How well do first-principles methods describe C7H4Cl4FGaO (P21/m)?

Volume. Calculations give 15.48 Å³/atom with r2SCAN+rVV10. Measurements give 16.12 Å³/atom (123 K, diffraction).